Simulation summary

Cd₂SeTe (P3m1) was studied in SevenNet-0 (machine-learned potential), where its bulk modulus equals 36 GPa. Pt2Mo-type VNi2 (Immm) (-1.5% biaxial strain in the (100) plane) was studied in MEAM (force field) (remark: doubtful: it relaxed to a cell whose proportions differ from the given one's by over 8%), where its volume equals 12.0 Å³/atom. As measured, unstrained VNi2 (Immm) has a volume of 11.57 Å³/atom (diffraction). CoPd2Si6 (Immm) was studied in MACE-MPA-0 (machine-learned potential) (remark: without LO-TO splitting), where its highest zone-center phonon equals 331 cm-1. Within r²SCAN+rVV10, Nb₃SnS₆Se₂ (Pm) is found to have a density of states within about 0.4 eV of the Fermi level of 0.487 states/eV per atom. Y₃Sc₃InN₇ (R3m) was studied in PBE (remark: doubtful: it includes the strain energy of another functional's geometry), where its formation energy equals -1.71 eV/atom. Within LDA, PtCu₅ (Cmmm) (ε_[001] = -1%, uniaxial) is found to have a density of states within about 0.2 eV of the Fermi level of 0.310 states/eV per atom. SnGe₃O₈ (P2) (ε_[001] = -2%, uniaxial) was studied in PET-OMat-S (machine-learned potential), where its energy relative to the unstrained cell equals 3.682 meV/atom and its uniaxial stress, positive in tension equals -5.729 GPa. A nanosheet of ReSTe was studied in vdW-DF-cx (remark: doubtful), where its work function equals 3.89 eV. Within HSE06, a sheet of GaTe (on the lattice of GaSe) is found to have a theoretical band gap of 1.58 eV. galena (lead(II) sulfide) (Fm3̄m) (ε_[110] = +1%, uniaxial) was studied in PBEsol, where its energy relative to the unstrained cell equals 0.469 meV/atom and its uniaxial stress, positive in tension equals 0.625 GPa. GeSi₂ (P3̄m1) was studied in PET-OMAD-S (machine-learned potential), where its elastic constant C44 equals 41.68 GPa. Within PBEsol, SrPbHfTiO6 (Pmmm) is found to have a hole mass (harmonic mean over directions) of 0.486 m_e.